Benchmark for Cd2GeO4 (Pnma)

Density
- calculated, r2SCAN+rVV10: 5.44 g/cm³
- measured: 6.4 g/cm³ (olivine, direct density measurement)

Volume
- calculated, r2SCAN+rVV10: 15.76 Å³/atom
- measured: 13.54 Å³/atom (diffraction)

Band gap
- calculated, G0W0@r2SCAN: 3.62 eV
- calculated, HSE06 hybrid DFT: 3.06 eV
- calculated, r2SCAN meta-GGA: 1.97 eV
- calculated, r2SCAN+rVV10: 1.89 eV
- measured: 3.15 eV (powder, photoelectrolysis spectra)